First-principles data

Calculations on rhombohedral Li2IrFeO4 (R-3m) (P = 3 GPa) with DFT (PBE) (remark: doubtful: the run may have ended in a false, metastable or unconverged electronic or spin state) yield a net magnetization of 0.26 μB/atom.

Experimentally, Mg0.5Zn0.5O (alloy) has a band gap of 4.5 eV (film). Calculations on rhombohedral MgZnO2 (R-3m) with HSE06@PBE yield a calculated band gap Eg of 4.49 eV.

With DFT (PBE), we obtain for rhombohedral MgSnN2 (R3m) a lowest zone-center optical phonon frequency (negative if imaginary) of 122.8 cm⁻¹.

Calculations on hexagonal AuCd (P-6m2) with DFT (PBEsol) (remark: doubtful) yield a mean magnitude of the group velocity on the Fermi surface of 11.64 10⁵ m/s.

With PBE0@PBE, we obtain for orthorhombic Zn2Cd4SeTe5 (Pmm2) (under biaxial strain of +2.4% in the (010) plane, other dimensions fixed) a calculated band gap Eg of 1.87 eV.

As measured, unstrained Ag (P63/mmc) has a volume of 17.81 Å³/atom (diffraction). Calculations on hcp Ag (P63/mmc) ((11-20)-plane biaxial strain: +0.75%) with DFT (PBEsol) yield an average volume per atom of 16.8 Å^3/atom.

With vdW-DF, we obtain for ScB3N4 (P-6m2) (on the lattice of AlB3N4) a density of electronic states g(E) within roughly 0.2 eV on either side of the Fermi level of 0.136 states/eV per atom.

With DFT-LDA, we obtain for trigonal Ti3Se2Te4 (P3m1) a density of electronic states g(E) within roughly 0.2 eV on either side of the Fermi level of 0.456 states/eV per atom.

With PBE+D3(BJ), we obtain for CdCl2-type NiCl2 ((0001)-plane biaxial strain: -1%) (remark: without LO-TO splitting) a maximum zone-center phonon frequency (no LO-TO splitting) of 264 cm⁻¹.

In the lab, unstrained Na2MoO4 (Fd-3m) shows a refractive index of 1.714. Calculations on Na2MoO4 (Fd-3m) (+1% biaxial strain in the (001) plane) with r2SCAN meta-GGA yield a lowest zone-center optical phonon frequency (negative if imaginary) of 116.1 cm⁻¹, a one-third of the trace of the high-frequency dielectric tensor of 2.789, an isotropically averaged refractive index n(λ → ∞) of 1.670 and a birefringence (ne − no) of -0.006.

Experiment gives unstrained ThGeSe (P4/nmm) a density of 8.75 g/cm³ (experimental density). With r2SCAN meta-GGA, we obtain for tetragonal ThGeSe (I4/mmm) (ε_[100] = +2.4%, uniaxial) a c of 17.51 Å, a theoretical density of 8.657 g/cc, a mean nearest-neighbour distance of 3.004 Å, a distance from thorium to the closest atom in its first coordination shell of 3.056 Å, a maximum first-shell bond length around thorium of 3.137 Å and an average transverse strain of -0.606 %.

With DFT (PBEsol), we obtain for tetragonal BaPbHf2O6 (P4/mmm) (applied [100]–[001] shear of +3.6%) (remark: doubtful) a direction-averaged hole mass mh (harmonic mean) of 1.486 m0.